According to EAM (force field), CoPd3 (Pm-3m) has a volume of 14.0 Å³ per atom.

At the SevenNet-l3i5 (machine-learned potential) level, barium indate (I$\bar{4}$2m, no. 121) shows a volume of 18.2 Å³ per atom. In the lab, Ba2In2O5 (Ima2) shows a volume of 16.97 Å³/atom (diffraction).